Calculated properties

1. Cs2F6InLi in P-3m1, trigonal: HSE06 volume 19 Å^3/atom
2. FeNiPt2 in P4/mmm, tetragonal: optPBE-vdW volume 14 Å^3/atom
3. VMo2CrO6 in R3: PBEsol volume 10 Å^3/atom
4. Pt4Si in I4/m, tetragonal: PET-MAD-S 1.6 (machine-learned potential) volume 15 Å^3/atom
5. AsCa2Cl in P4/mmm, tetragonal: MS0 volume 26 Å^3/atom
6. CdMgSSe in Pc, monoclinic: PET-OMat-S+D3(BJ) (machine-learned potential) volume 24 Å^3/atom
7. ordered Al0.5In1.5O3 in R3, rhombohedral: PBEsol volume 12 Å^3/atom
8. Au2Nb in P6/mmm, hexagonal, at 8 GPa: r2SCAN volume 17 Å^3/atom; vs measured: Au2Nb (P6/mmm) at ambient pressure: volume 16.89 Å³/atom (diffraction)
9. Bi2PdPt2 in R-3m, rhombohedral, (0001)-plane biaxial strain: +2%: OFR2 volume 21 Å^3/atom
10. AuIrMoV in Pmmm, orthorhombic: PBEsol volume 15 Å^3/atom
11. Pt2CuGa2 in P-3m1: rev-vdW-DF2 volume 16 Å^3/atom
12. HfSe2Te2Zr in Cm, monoclinic, (100)-plane biaxial strain: -3%: HSE06+D3(BJ) volume 25 Å^3/atom
13. BiCd3ClI2 in Pm, monoclinic: r2SCAN volume 39 Å^3/atom
14. AlAu2CaMg in I-4m2, tetragonal: r2SCAN volume 21 Å^3/atom
15. Al2As2GaSb in I-4m2, tetragonal, +0.75% [100] uniaxial strain: PET-OMat-S (machine-learned potential) volume 26 Å^3/atom
16. SiSn in P3m1: PET-OMat-S (machine-learned potential) volume 28 Å^3/atom
17. CaPbF4 in P4/mmm: LDA volume 14 Å^3/atom
18. Pb4CdTeSe4 in I4/m: HSE06 volume 29 Å^3/atom
19. ScZn3 in Pm-3m: r2SCAN volume 16 Å^3/atom
20. C16 NiZr2, +2.25% [110] uniaxial strain: PBEsol volume 18 Å^3/atom; vs measured: unstrained NiZr2 (I4/mcm): volume 18.47 Å³/atom (diffraction)
21. C2NbTi2 in R-3m, rhombohedral: HSE06 volume 12 Å^3/atom
22. IrRu2 in I4/mmm, tetragonal: MS2 volume 14 Å^3/atom
23. CuS in P6_3mc, hexagonal: r2SCAN volume 17 Å^3/atom; vs measured: CuS (P63/mmc): volume 16.97 Å³/atom (diffraction)
24. Au2Ga3InTi2 in Fmmm, orthorhombic: r2SCAN volume 17 Å^3/atom